{"formula": "tetragonal CoNiSnSi", "sg": "#99", "case": "-1.5% biaxial strain in the (001) plane, other dimensions held", "xc": "AM05", "mean Fermi velocity [10⁵ m/s]": 3.413, "energy relative to the unstrained cell [meV/atom]": 7.140, "mean in-plane stress, positive in tension [GPa]": -5.590}
{"formula": "cubic CaHoPd2", "sg": "#225", "xc": "DFT-PBEsol", "remark": "not the ground state", "mean Fermi velocity [10⁵ m/s]": 1.014, "spin polarisation near the Fermi level [%]": -84.41, "largest spin moment on one atom [μB]": 3.539}
{"formula": "α-TiAu", "xc": "DFT-PBE", "remark": "doubtful", "mean Fermi velocity [10⁵ m/s]": 4.175}
{"formula": "SnGe", "sg": "C2/m", "xc": "DFT-PBEsol", "remark": "doubtful", "mean Fermi velocity [10⁵ m/s]": 9.051}
{"formula": "NiAs-type scandium monotelluride", "sg": "#194", "case": "+1% biaxial strain in the (0001) plane", "xc": "SCAN", "remark": "doubtful", "mean Fermi velocity [10⁵ m/s]": 3.819}
{"formula": "hexagonal HgSnN2", "sg": "#187", "xc": "LAK", "mean Fermi velocity [10⁵ m/s]": 3.405}
{"formula": "trigonal Ti2Se", "sg": "#164", "xc": "DFT (LDA)", "mean Fermi velocity [10⁵ m/s]": 1.906}
{"formula": "γ-CuTi-type TiAg", "xc": "DFT-PBE", "remark": "doubtful", "mean Fermi velocity [10⁵ m/s]": 2.596}
{"formula": "L10 NiCu", "case": "-0.5% uniaxial strain along [110]", "xc": "optB88-vdW", "mean Fermi velocity [10⁵ m/s]": 2.797, "energy relative to the unstrained cell [meV/atom]": 0.067, "uniaxial stress, positive in tension [GPa]": -0.437}
{"formula": "rhombohedral HfSiGe2", "sg": "#160", "xc": "DFT-PBEsol", "mean Fermi velocity [10⁵ m/s]": 2.152}
{"formula": "orthorhombic barium monosilicide", "sg": "#63", "xc": "PBE+D3(BJ)+SOC", "remark": "doubtful", "mean Fermi velocity [10⁵ m/s]": 2.881}
{"formula": "cubic niobium mononitride", "sg": "#225", "experiment": "shear modulus = 165 GPa (Voigt average of elastic constants measured by neutron scattering), Young's modulus = 400 GPa (sound velocity), C11 = 608 GPa (295 K, neutron scattering), C12 = 134 GPa (295 K, neutron scattering), C44 = 117 GPa (295 K, neutron scattering)", "xc": "DFT-r2SCAN", "mean Fermi velocity [10⁵ m/s]": 8.988, "shear modulus (Hill average) [GPa]": 127.5, "Young's modulus (Hill average) [GPa]": 338.3, "elastic constant C11 [GPa]": 678.8, "elastic constant C12 [GPa]": 148.5, "elastic constant C44 [GPa]": 74.30}